PBEsol gives SrAs2O6 (P-31m) (remark: doubtful) a harmonic average of the effective mass of holes over crystal directions of 3.277 m0. SevenNet-0 (machine-learned potential) predicts that the indium aluminum phosphide In5AlP6 (Pm) has a compression modulus of 59 GPa. PBEsol predicts that rock-salt AgCl (under an applied pressure of 2 GPa) has an atomic volume of 20 A^3/atom. In the lab, AgCl (Fm-3m) at ambient pressure shows a volume of 21.33 Å³/atom (diffraction). PET-MAD-S 1.6 (machine-learned potential) gives InTiCN (R3m) a formation enthalpy of -0.3 eV per atom. AM05 gives K6OBr4 (R-3c) (remark: doubtful: it includes the strain energy of another functional's geometry) a formation enthalpy of -1.7 eV per atom. PBEsol predicts that In5P4Sb (I-4m2) (+2% strain along the [100] axis, no transverse cell relaxation) has an average distance from each atom to its closest neighbor of 2.596 Å, a min. Sb–1NN distance of 2.772 Å and a longest center-to-vertex distance in the Sb coordination polyhedron of 2.778 Å. PBE+D3(BJ) gives Hf2S2TeSe (P3m1) (ε_biax = +1.2% in the (0001) plane) a lattice parameter a of 3.734 Å, a unit-cell edge length c of 48.47 Å, a D_calc of 7.123 g/cm³, an average distance from each atom to its closest neighbor of 2.621 Å, a min. Se–1NN distance of 2.683 Å and a longest center-to-vertex distance in the Se coordination polyhedron of 2.686 Å. PBEsol predicts that TiSiC2 (P6_3mc) has a formation enthalpy of -0.1 eV per atom. PBE gives LT-TiPtGe a calculated lowest direct bandgap of 1.727 eV. PBEsol predicts that Ge3C (P6_3mc) has an electronic DOS in a window of about ±0.2 eV centered on the Fermi energy of 0.174 states/eV per atom. r2SCAN predicts that Sc2In3AlN6 (Pm) (-2% uniaxial strain along [100]) has an atomic volume of 11 A^3/atom. PBEsol gives the potassium lithium niobium oxide KLiNb2O6 (R32) (under an applied pressure of 12 GPa) an atomic volume of 11 A^3/atom. PBE predicts that a sheet of Ge2SSe (+1.2% biaxial strain in its plane) has an electron affinity (EA) of 3.4 eV. HSE06 predicts that Li2GeTeO6 (R3) (same cell size and shape as Li2ZrTeO6) has a calculated lowest direct bandgap of 2.104 eV. Measurements on unstrained Li2GeTeO6 (R3) find a band gap of 4.65 eV (powder, diffuse reflectance). PBEsol gives the cerium zirconium oxide Ce3ZrO8 (C2/m) (under an applied pressure of 5 GPa) a lowest zone-centre optic mode frequency (negative when imaginary) of 81.52 1/cm. GLLB-SC gives Pb4SSe3 (Pmm2) (remark: doubtful) an effective mass of electrons of 0.18 m0. PBEsol gives Ga3As2Sb (Imm2) (ε_biax = -2% in the (100) plane) a longest center-to-vertex distance in the Sb coordination polyhedron of 2.604 Å and a strain component in the direction normal to (100) of 1.312 %. PBEsol gives Ti2NbTa2C5 (R3m) (at 4.5 GPa) an atomic volume of 10 A^3/atom. r2SCAN gives W2Mo2BP (P2_1) (+1.5% [100] uniaxial strain) a lattice parameter a of 5.616 Å, a cell length b of 5.012 Å, a unit-cell edge length c of 6.276 Å, a D_calc of 11.78 g/cm³, an average distance from each atom to its closest neighbor of 2.283 Å and a min. W–1NN distance of 2.249 Å. PBE predicts that NaLiI6O16 (P-4) has a calculated band-gap energy of 3.1 eV. PBE+D3(BJ) gives In4ClI3 (P3m1) a calculated band-gap energy of 0.2 eV. PBE predicts that L10 CoPt (P4/mmm) has a magnetic moment per atom of 1.1 Bohr magnetons per atom. Experiment gives it a net moment of 1.2 μB/atom. HSE06@PBE predicts that the barium calcium hafnium oxide BaCaHf2O6 (P4/mmm) has a calculated band-gap energy of 5.5 eV. optB88-vdW predicts that GeBi3SbS7 (P3m1) has an atomic volume of 25 A^3/atom. PET-MAD-S 1.6 (machine-learned potential) gives Ga2AlP2Sb (I-4m2) an elastic constant C44 of 53.92 GPa. PBEsol predicts that the vanadium niobium oxide VNbO4 (P-42_1m) (ε_biax = -0.8% in the (110) plane) has an atomic volume of 11 A^3/atom. SevenNet-0 (machine-learned potential) gives the gallium indium nitride GaIn5N6 (P3m1) (+2.4% [0001] uniaxial strain) an elastic strain energy of 4.745 meV per atom and a σ (uniaxial, tension positive) of 4.214 GPa. PBEsol gives the nickel indium tin oxide NiIn2SnO6 (P-6m2) (ε_biax = +2.4% in the (0001) plane) a strain component in the direction normal to (0001) of -2.195 %. GLLB-SC predicts that O3-NaCoO2 (R-3m) (+2.4% uniaxial strain along [1-100]) has a calculated band-gap energy of 2.4 eV. r2SCAN+rVV10 gives VWS2Se2 (P-6m2) (under an applied pressure of 2 GPa) a magnetic moment per atom of 0.2 Bohr magnetons per atom. PET-MAD-S 1.6 (machine-learned potential) gives a sheet of ZrO2 a mean 2D Young's modulus of 155.2 N/m. SevenNet-0+D3(BJ) (machine-learned potential) predicts that Na2TaNbO6 (R3) (+3% biaxial strain in the (0001) plane, other dimensions held) has an elastic strain energy of 18.08 meV per atom and a half-trace of the in-plane stress tensor (compression negative) of 7.321 GPa.